We ran r²SCAN on Cs₂CuBrCl₆ (I4/mmm) and found that its average volume per atom is 31 Å3/atom.

When Pd8InAl2 (C2/m) is calculated with PBEsol, the average volume per atom is 15 Å3/atom.

When InGa₃N₂As₂ (R3m) is calculated with PET-MAD-S 1.6 (machine-learned potential), the average volume per atom is 18 Å3/atom.

We ran HSE06 on Cs₂AgPbCl₆ (Fm-3m) and found that its average volume per atom is 31 Å3/atom.

We ran rSCAN on Sr₂GeO₄ (I4/mmm) and found that its average volume per atom is 13 Å3/atom.

We ran rigid-ion Morse (force field) on Sr₂TiSnO₆ (Fm-3m) and found that its average volume per atom is 13 Å3/atom.

When La₂Pt₂NiPd₇ (C2/m) is calculated with r²SCAN, the average volume per atom is 18 Å3/atom.

Experiment gives MnS2 (Pa-3) a volume of 18.76 Å³/atom (diffraction). When MnS2 (R-3m) is calculated with rVV10, the average volume per atom is 20 Å3/atom.